First-principles data

compound; space group; system; expt.; method; remark; WF [eV]
HfSiO; No. 129; (100) surface, t_film = 8.2 Å; -; PBEsol; -; 4.33
MoSeTe; No. 186; isolated sheet, N = 4 layers; -; rVV10; doubtful; 3.63
BeHg2Zn; P21; (001) surface, 6.3 Å film; -; PBE+D3(BJ); -; 4.21
Ti2CuAl; Pmmm; (110) surface, 6.9 Å film; -; r2SCAN; -; 4.32
B2 ZrRu; Pm-3m; (110) surface, 4.6 Å film; -; PBEsol; -; 4.12
PtZrS2Te2; No. 6; isolated sheet, N = 2 layers; -; PBE; doubtful; 4.31
IrTiSi2; No. 26; (010) surface, t_film = 13.9 Å; -; optB88-vdW; -; 4.94
AlYSi; No. 63; (100) surface, t_film = 4.0 Å; -; AM05; -; 3.15
WMoTe4; Pmn21; sheet, 4 layers; -; LDA; -; 3.98
MoNb; No. 65; (100) surface, t_film = 12.9 Å; -; PBE; -; 3.71
NiTe; -; (10-10) film, about 14 Å thick, with Se for the outermost Te; -; LDA; -; 5.09
C54-titanium disilicide; -; (001) surface, t_film = 6.4 Å; TiSi2 (Fddd): work function = 3.95 eV; revPBE; -; 3.67
CoCr; -; thin film exposing the (110) face, parent-cubic {100} orientation, with a thickness of about 9 Å; -; PBE; -; 4.36
Ti7C2N5; No. 12; (001) surface, t_film = 13.2 Å; -; RPBE; -; 2.60
Al2GaScP4; No. 123; (110) surface, t_film = 5.2 Å; -; WC; -; 4.74
AlTi2C MAX phase; -; (10-10) surface, t_film = 8.0 Å; -; PBE; -; 3.84
In2GaSe4; -; neutral In vacancy (4-fold site) in a sheet, 28-atom cell; -; revPBE; doubtful; 4.91
TaNb3O8; Cmmm; (100) surface, 6.9 Å film; -; PBEsol; -; 4.01
Ru2YP2; No. 139; (100) surface, t_film = 8.0 Å; -; PBEsol; -; 4.30
MoPAs; No. 36; (010) surface, t_film = 17.3 Å; -; PBEsol; -; 4.80
NiPt2Te3; No. 12; (100) surface, t_film = 8.3 Å; -; PBE; -; 4.69
Co2CaAs2; -; thin film exposing the (101) face, ~11 Å thick, indexed on the ordered crystal's axes, outermost As replaced by Ge; -; PBE; -; 4.44
dihafnium silicide; No. 140; (101) surface, t_film = 10.0 Å; -; SCAN; -; 3.48
W3Mo2; I4/mmm; (110) surface, 8.9 Å film; -; r2SCAN; -; 4.80
SrCd; -; (110) film, about 11 Å thick, with Ca for the outermost Sr; -; PBEsol; -; 3.04
NbNi3; Pmmn; (100) surface, 8.5 Å film; -; LDA; -; 4.80
nickel chromate; No. 12; isolated sheet, 1L; -; PBE+D3(BJ); -; 7.27
FeTiB2; No. 31; (100) surface, t_film = 7.5 Å; -; r2SCAN; "not the ground state; doubtful"; 4.19
half-Heusler SnPtZr; -; (110) surface, t_film = 13.6 Å; -; optB88-vdW; -; 4.02
rhodium; No. 225; (110) surface, t_film = 5.3 Å; work function = 4.8 eV ((110) face); PBE; -; 4.74
AuTlSe2; I-4m2; (100) surface, 9.1 Å film; -; LDA; doubtful: the cells may differ in a second way, such as a distortion that only some of them made, so their differences needn't come from the stated change; 4.89
ordered Ga0.5Al0.5N; No. 166; (11-20) surface, t_film = 7.4 Å; -; LDA; -; 4.88